DFT results

Ti$_{3}$VAl$_{2}$C$_{2}$ (space group P3m1, no. 156) ((0001) biaxial strain, ε = -1%) was studied in TPSS, where its electronic DOS in a window of about ±0.2 eV centered on the Fermi energy equals 0.400 states/eV per atom.
ordered Ge$_{0.25}$Si$_{0.75}$C (space group P3m1, no. 156) (lattice parameters set to PbSi$_{3}$C$_{4}$ values) was studied in DFT-PBEsol, where its lowest Γ-point phonon frequency excluding acoustic modes (imaginary reported as negative) equals 143.9 cm^-1.
A sheet of ordered W$_{0.5}$Mo$_{0.5}$Se$_{2}$ (+0.5% equibiaxial in-plane strain) was studied in DFT-PBEsol, where its ionization potential (IP) equals 5.3 eV.
cotunnite-type SnCl$_{2}$ was studied in rev-vdW-DF2, where its lattice parameter along the a axis equals 7.707 angstrom, its lattice parameter b equals 4.385 angstrom, its c-axis lattice parameter equals 9.191 angstrom, its density equals 4.055 g cm⁻³, its average nearest-neighbor distance ⟨d$_{NN}$⟩ equals 2.738 angstrom and its shortest center-to-vertex distance in the Sn coordination polyhedron equals 2.708 angstrom. When it is measured, a = 7.793, b = 4.43, c = 9.207 Å (diffraction, on the paper's own axes) and the density is 3.95 g/cm³ (orthorhombic, 298 K).
HfTiN (space group Pmn2$_{1}$, no. 31) (+2.4% axial strain in the [010] direction) was studied in DFT-PBE (remark: doubtful: the average over energy may be far from the value at the Fermi level itself, and can even change the other way), where its electronic DOS in a window of about ±0.2 eV centered on the Fermi energy equals 0.487 states/eV per atom.
Within HSE06@PBE, W$_{2}$MoO$_{9}$ (space group Cmmm, no. 65) (under 7.5 GPa pressure) is found to have a theoretical E$_{g}$ of 1.9 eV.
RbV$_{3}$O$_{8}$ (space group P2$_{1}$/m, no. 11) was studied in DFT-r2SCAN, where its net spin moment equals 0.0 Bohr magnetons per atom.
AsSbSTe2 (space group R3m) was studied in DFT (LDA), where its average electron effective mass equals 0.28 m_0.
Within rev-vdW-DF2, a sheet of MgC$_{12}$ is found to have an electronic DOS in a window of about ±0.2 eV centered on the Fermi energy of 0.068 states/eV per atom.
ScGaN2 (space group P3m1) was studied in GW (G₀W₀@PBE), where its theoretical E$_{g}$ equals 2.8 eV.
Zr4SeTe7 (space group P3m1) was studied in rVV10, where its electronic DOS in a window of about ±0.4 eV centered on the Fermi energy equals 0.430 states/eV per atom, its isotropic shear modulus μ (Hill approximation) equals 13.21 GPa, its polycrystalline Young's modulus (Hill) equals 34.98 GPa, its elastic tensor component C$_{11}$ equals 79.34 GPa, its elastic tensor component C$_{12}$ equals 30.33 GPa and its elastic tensor component C$_{13}$ equals 14.42 GPa.
Within PBE+D3, monoclinic InSe (remark: doubtful: it relaxed to a cell whose proportions differ from the given one's by over 8%) is found to have a bulk modulus B of 29 GPa. As measured, InSe (C2/m) has a bulk modulus of 44 GPa (equation-of-state fit).
HfOS (space group P213) (-0.75% biaxial strain in the (001) plane) was studied in DFT-PBEsol, where its density equals 8.499 g cm⁻³, its average nearest-neighbor distance ⟨d$_{NN}$⟩ equals 2.219 angstrom, its shortest center-to-vertex distance in the Hf coordination polyhedron equals 2.048 angstrom, its maximum first-shell Hf–neighbour separation r$_{max}$ equals 2.054 angstrom and its out-of-plane strain ε$_{⊥}$ for the (001) orientation equals 0.753 %.
Within SCAN, IrCu$_{2}$ (space group P$\bar{3}$m1, no. 164) (-4.5% (0001) biaxial strain, out-of-plane dimension fixed) (remark: doubtful) is found to have an avg. Fermi velocity v$_{F}$ of 5.448 10⁵ m/s.
fluorite-type GeO$_{2}$ was studied in rigid-ion Morse (force field), where its relative total energy (Pccn phase taken as zero) equals 707.2 meV atom⁻¹.
A sheet of ordered Bi$_{2}$Se$_{1.5}$Te$_{1.5}$ was studied in DFT-HSE06, where its theoretical min. direct gap equals 1.662 eV.
ordered In$_{0.25}$Ga$_{0.75}$Se$_{0.75}$S$_{0.25}$ (space group P3m1, no. 156) ((0001) biaxial strain, ε = +0.8%) was studied in DFT (LDA), where its strain-induced change in total energy equals 1.005 meV atom⁻¹ and its average in-plane stress (σ$_{xx}$ + σ$_{yy}$)/2 (tensile > 0) equals 0.836 GPa.
Within HSE06@PBE, ordered LiTa$_{0.5}$Nb$_{0.5}$O$_{3}$ (space group C2, no. 5) (+1.5% strain along [010], no Poisson relaxation) is found to have a theoretical E$_{g}$ of 5.7 eV.
Within DFT-PBEsol, MnFePtNi$_{5}$ (space group Immm, no. 71) (+1% axial strain in the [001] direction) is found to have an electronic DOS in a window of about ±0.2 eV centered on the Fermi energy of 0.794 states/eV per atom, a spin polarization ratio near the Fermi energy of -32.28 %, a maximum spin magnetic moment on a single atom of 3.242 μ_B, a strain-induced change in total energy of 0.613 meV atom⁻¹ and a uniaxial stress (tension positive) of 1.892 GPa.
Within GW (G₀W₀@PBE), ScAlO$_{3}$ (space group R3m, no. 160) is found to have a theoretical min. direct gap of 4.811 eV.
Within DFT-PBEsol, Hf$_{3}$SnO$_{8}$ (space group Amm2, no. 38) is found to have a theoretical min. direct gap of 3.054 eV.
TaW2SnSe3S5 (space group P3m1) (+0.8% biaxial strain in the (0001) plane) was studied in PBE+D3(BJ), where its strain-induced change in total energy equals 1.468 meV atom⁻¹ and its average in-plane stress (σ$_{xx}$ + σ$_{yy}$)/2 (tensile > 0) equals 1.482 GPa.
ordered Sc$_{0.5}$In$_{0.5}$N (space group R$\bar{3}$m, no. 166) was studied in PBEsol0, where its theoretical E$_{g}$ equals 3.7 eV.
6H-SiC ((11$\bar{2}$0) biaxial strain, ε = -1.2%) was studied in GFN1-xTB (tight binding), where its theoretical E$_{g}$ equals 2.2 eV. Experimentally, unstrained SiC (6H, P63mc) has a band gap of 2.9 eV (300 K, indirect).
HfTaSi$_{2}$O$_{8}$ (space group C2/m, no. 12) was studied in DFT (LDA) (remark: doubtful), where its electronic DOS in a window of about ±0.4 eV centered on the Fermi energy equals 0.089 states/eV per atom.
LaFeO$_{2}$S (space group P4/mmm, no. 123) was studied in SevenNet-l3i5 (machine-learned potential), where its lowest Γ-point phonon frequency excluding acoustic modes (imaginary reported as negative) equals -178.0 cm^-1.
t-HfO$_{2}$ (under 20 GPa pressure) was studied in HSE06@PBE, where its theoretical E$_{g}$ equals 6.3 eV. When HfO2 (monoclinic, P21/c) at ambient pressure is measured, the band gap is 5.7 eV.
KBi$_{4}$O$_{6}$I (space group P6/mmm, no. 191) was studied in DFT-r2SCAN, where its lowest Γ-point phonon frequency excluding acoustic modes (imaginary reported as negative) equals -63.39 cm^-1.
Within DFT (LDA), a sheet of ReMoO$_{6}$ is found to have an electronic DOS in a window of about ±0.2 eV centered on the Fermi energy of 0.190 states/eV per atom.
Within PET-OMAD-S (machine-learned potential), a sheet of TaS$_{2}$ is found to have a lowest Γ-point phonon frequency excluding acoustic modes (imaginary reported as negative) of 225.7 cm^-1.
Within DFT-PBEsol, TaZrTi$_{2}$O$_{8}$ (space group Cmm2, no. 35) is found to have a density of 6.044 g cm⁻³, an average nearest-neighbor distance ⟨d$_{NN}$⟩ of 1.979 angstrom, a lattice parameter along the a axis of 6.628 angstrom, a lattice parameter b of 6.715 angstrom, a c-axis lattice parameter of 6.122 angstrom and an average Ta-site bond length (6 nearest neighbors) of 1.995 angstrom.
CdSnS$_{3}$ (space group R3m, no. 160) (+3% axial strain in the [1$\bar{1}$00] direction) was studied in DFT (LDA), where its electronic DOS in a window of about ±0.2 eV centered on the Fermi energy equals 0.229 states/eV per atom, its strain-induced change in total energy equals 3.715 meV atom⁻¹ and its uniaxial stress (tension positive) equals 2.060 GPa.